## Ba2 O6 Ti1 Zr1 [P4/mmm, no. 123], -3% (001) biaxial strain
revTPSS results
calculated Eg: 2.0 eV
lab value: unstrained Ba2 O6 Ti1 Zr1 (alloy, Pm-3m): band gap = 3.3 eV (diffuse reflectance)

## Ag5 I2 P1 S4 [Amm2, no. 38], +2% (001) biaxial strain
GGA-PBE results
calculated Eg: 0.9 eV

## Cl1 Mg1 N3 Zr2 [P4/mmm, no. 123]
RPBE results
calculated Eg: 0.0 eV

## boron arsenide, free-standing 2D crystal
HSE06 results
calculated Eg: 1.2 eV

## cesium strontium bromide [P1, no. 1]
HSE06@PBE results
calculated Eg: 5.3 eV

## cubic perovskite calcium zirconate
GW (G₀W₀@PBEsol) results
calculated Eg: 5.0 eV

## silver copper sulfide [Cmcm, no. 63], +3% biaxial strain parallel to (001), zero out-of-plane strain
GGA-PBEsol results
remark: doubtful: it relaxed to a cell whose proportions differ from the given one's by over 8%
calculated Eg: 0.8 eV
lab value: unstrained AgCuS (room-temperature orthorhombic (beta), Cmc21): band gap = 0.9 eV (optical diffuse reflectance)

## Fe1 Mn1 Ni4 Pt2 [C2/m, no. 12], uniaxial strain ε = +0.75% along [001]
GGA-PBE results
calculated Eg: 0.0 eV

## Bi2 Mg1 O5 [Cmcm, no. 63]
GGA-PBEsol results
calculated Eg: 0.0 eV

## yttrium tantalate [P-4m2, no. 115]
LDA results
calculated Eg: 2.2 eV
lab value: YTaO4 (phase not stated): optical gap = 5.1 eV (undoped, absorption and luminescence spectra)

## Cd2SnGeO6 [R3]
B3LYP results
calculated Eg: 2.6 eV

## ordered Sn0.125Si0.875C [P3m1, no. 156]
GGA-PBE results
calculated Eg: 1.0 eV

## nickel
revTPSS results
calculated Eg: 0.0 eV
lab value: band gap = 0 eV (a metal, no gap)

## Al4 F3 N3 [C2, no. 5], -1% (001) biaxial strain
HSE06@PBE results
calculated Eg: 4.3 eV

## Al1 Ga1 In2 O6 [R3, no. 146], uniaxial strain ε = -2.4% along [1-100]
GGA-PBE results
calculated Eg: 2.0 eV

## ordered ZnS0.75Se0.25 [P3m1, no. 156]
B3LYP results
calculated Eg: 2.9 eV

## Cu4 Ga2 O7 [P6_3/mmc, no. 194]
r²SCAN results
calculated Eg: 0.0 eV

## α-quartz silica [P3_121, no. 152], -2.4% (0001) biaxial strain
revPBE results
calculated Eg: 6.1 eV
lab value: unstrained SiO2 (quartz, P3121): band gap = 9.0 eV (approximate)

## O6 Pb1 Sn1 Ti2 [P4/mmm, no. 123], under an applied pressure of 6 GPa
HSE06 results
calculated Eg: 2.2 eV

## In5GaAsP2Sb3 [Pm]
GGA-PBE results
calculated Eg: 0.0 eV

## LiNbO3-type zinc metastannate [R3c, no. 161]
HSE06@PBE results
calculated Eg: 3.1 eV
lab value: band gap = 3.4 eV

## Be3 O4 Pb1 [P-62c, no. 190]
GGA-PBE results
calculated Eg: 3.4 eV

## cubic strontium stannate
GGA-PBEsol results
calculated Eg: 0.8 eV
lab value: SrSnO3 (perovskite, Pnma): optical gap = 4.06 eV

## Mg1 Pb2 S2 Se1 [P-3m1, no. 164], +3% biaxial strain parallel to (0001), zero out-of-plane strain
PBE0 results
calculated Eg: 1.8 eV